First-principles data

Calculations on SrCu2SiS4 (space group I-42m, #121) with LDA (remark: doubtful: it includes the strain energy of another functional's geometry) yield a formation energy of -0.99 eV per atom.

With PBEsol, we obtain for Sc2HfIr2 (space group P-3m1, #164) a formation energy of -0.82 eV per atom.

With LAK, we obtain for Fr2MnI4Cl2 (space group I4/mmm, #139) (remark: doubtful: it includes the strain energy of another functional's geometry) a formation energy of -1.39 eV per atom.

With LDA, we obtain for CsTaN2 (space group I-42d, #122) (remark: doubtful: it includes the strain energy of another functional's geometry) a formation energy of -1.17 eV per atom.

Calculations on YRh (space group P63/mmc) with optPBE-vdW yield a formation energy of -0.81 eV per atom. Experiment gives YRh (Pm-3m) a formation enthalpy of -0.789 eV/atom.

Calculations on ordered In0.75Ga0.25Sb (space group R-3m, #166) with AM05 (remark: doubtful: it includes the strain energy of another functional's geometry) yield a formation energy of 0.03 eV per atom.

With LDA, we obtain for InAu2Sb (space group R-3m) (remark: doubtful: it includes the strain energy of another functional's geometry) a formation energy of -0.10 eV per atom.

Calculations on In2Ga2Se3Te (space group Cm, #8) with optB86b-vdW (remark: doubtful: it includes the strain energy of another functional's geometry) yield a formation energy of -0.44 eV per atom.

Calculations on K2Bi2O2SSe (space group P4mm, #99) with HSE06+D3(BJ) (remark: doubtful: it includes the strain energy of another functional's geometry) yield a formation energy of -0.90 eV per atom.

With r2SCAN, we obtain for TlGaAlP3 (space group P3m1, #156) a formation energy of -0.32 eV per atom.

Calculations on LaScNi4In2 (space group P-6m2, #187) with GAM yield a formation energy of -0.25 eV per atom.

With r2SCAN, we obtain for CuAuV2O6 (space group R3) (remark: doubtful: it relaxed to a cell whose proportions differ from the given one's by over 8%) a formation energy of -1.68 eV per atom.